Computed values

formula & symmetry & case & functional & remark & result & experimental value \\
\hline
NiCu & R-3m & - & PBEsol+SOC & - & electronic DOS in a window of about ±0.2 eV centered on the Fermi energy 1.114 states/eV per atom; largest atomic spin magnetic moment 0.401 Bohr magnetons; highest atom-resolved orbital moment m$_{L}$ in absolute value 0.038 Bohr magnetons & - \\
Cu$_{3}$Ag & I4/mmm & - & DFT (PBEsol) & - & electronic DOS in a window of about ±0.2 eV centered on the Fermi energy 0.290 states/eV per atom; mean Fermi velocity ⟨v$_{F}$⟩ 10.94 10⁵ m/s; ħω_p (directional average) 8.808 eV; ħω_p,ab 8.703 eV; ω$_{p}$ ∥ c 9.015 eV; mean ρ$_{0}$ × λ over crystal directions 7.259 10⁻¹⁶ Ω m² & - \\
Ba$_{2}$SrAu & P4/mmm & - & r2SCAN+SOC & - & electronic DOS in a window of about ±0.2 eV centered on the Fermi energy 1.000 states/eV per atom; mean Fermi velocity ⟨v$_{F}$⟩ 3.163 10⁵ m/s & - \\
L12 TiCo3 & Pm-3m & -2.4% biaxial strain in the (110) plane & DFT-LDA & doubtful: the cells may be in different spin or electronic states, so their differences needn't come from the stated change & electronic DOS in a window of about ±0.2 eV centered on the Fermi energy 1.443 states/eV per atom; mean Fermi velocity ⟨v$_{F}$⟩ 2.306 10⁵ m/s; spin polarisation near the Fermi level -12.99 % & - \\
Zr$_{2}$CoSi$_{2}$ & C2/m & -0.8% [010] uniaxial strain & HISS & - & electronic DOS in a window of about ±0.2 eV centered on the Fermi energy 0.415 states/eV per atom; strain energy per atom 0.777 meV/atom; applied uniaxial stress (σ > 0 for tension) -1.883 GPa & - \\
CsCl-type iron monosilicide & - & -1% biaxial strain parallel to (111) & MS0 & - & electronic DOS in a window of about ±0.2 eV centered on the Fermi energy 0.084 states/eV per atom; strain energy per atom 2.526 meV/atom; average in-plane stress (σ$_{xx}$ + σ$_{yy}$)/2 (tensile > 0) -4.243 GPa & - \\
CuMnAs & P4/nmm & - & HSE06 hybrid DFT & not the ground state; doubtful: it relaxed to a cell whose proportions differ from the given one's by over 8% & electronic DOS in a window of about ±0.2 eV centered on the Fermi energy 0.162 states/eV per atom; spin polarisation near the Fermi level 7.59 %; largest atomic spin magnetic moment 4.543 Bohr magnetons & CuMnAs (tetragonal Cu2Sb type, P4/nmm): ordered moment = 3.6 μB (film, for Mn, 300 K, neutron diffraction) \\
La$_{2}$BiAs & R-3m & - & rMS-RPBEl & - & electronic DOS in a window of about ±0.2 eV centered on the Fermi energy 0.147 states/eV per atom & - \\